Calculated properties

sodium gold oxide NaAuO (No. 67) | DFT (PBEsol) (remark: without LO-TO splitting) | highest optical phonon frequency at Γ: 639 cm-1
CeNiSi2 (Cmcm), -1% biaxial strain in the (001) plane | DFT (PBE) | average volume per atom: 16.8 Å3/atom
yttrium aluminum oxide YAlO3 (No. 167) | PBEsol0 | calculated band gap: 7.43 eV
ordered In0.4Ga0.6P (No. 5) | PBE+D3 | me*: 0.08 mₑ
ordered In0.25Al0.75P0.25As0.75 (No. 6), uniaxial strain ∥ [001]: -0.8% | SCAN | calculated band gap: 1.42 eV
ruthenium iron carbide RuFe3C4 (No. 146), -2.25% biaxial strain in (11-20), no Poisson relaxation | DFT-LDA (remark: doubtful: the gap is so narrow that the bands may be inverted) | me*: 1.39 mₑ
ordered K0.5Rb0.5SnI3 (No. 123) | HSE06 hybrid DFT | calculated band gap: 0.96 eV
SnCSi6 (R3m) | LAK (remark: doubtful) | D(E) averaged from about 0.2 eV below to about 0.2 eV above EF: 0.033 states/eV per atom
Ru-Fe-Sn compound RuFe3Sn4 (No. 146) | PET-OMat-S (machine-learned potential) | average volume per atom: 17.2 Å3/atom
Ga3AsSb2 (No. 44), uniaxial strain ∥ [010]: +1% | DFT (PBE) | E_strain: 0.696 meV/atom | axial stress under uniaxial loading (tensile positive): 0.810 GPa
strontium boride SrB6 (No. 221) | DFT (PBEsol) (remark: without LO-TO splitting) | highest optical phonon frequency at Γ: 1237 cm-1
tantalum niobium chromium carbide Ta4NbCr3C4 (No. 6) | r2SCAN meta-GGA | ΔEf: -0.33 eV atom⁻¹
Na3PS4 (No. 217), uniaxial strain ∥ [111]: +4.5% | DFT (PBEsol) (remark: without LO-TO splitting) | highest optical phonon frequency at Γ: 520 cm-1 [lab value: unstrained Na3PS4 (P-421c): highest zone-centre phonon 570 cm⁻¹ (powder, 100 K, Raman)]
ordered Ga0.25In0.75Sb (No. 38) | r2SCAN meta-GGA (remark: without LO-TO splitting) | highest optical phonon frequency at Γ: 193 cm-1
ordered SnSe1.25S0.75 (No. 8) | PBE+D3(BJ) | bulk elastic modulus: 34 GPa
cobalt zinc telluride CoZnTe2 (No. 164), uniaxial strain ∥ [11-20]: -1.5% | RPBE | D(E) averaged from about 0.2 eV below to about 0.2 eV above EF: 0.742 states/eV per atom | mean carrier speed at the Fermi energy: 4.007 10⁵ m/s | E_strain: 1.172 meV/atom | axial stress under uniaxial loading (tensile positive): -1.153 GPa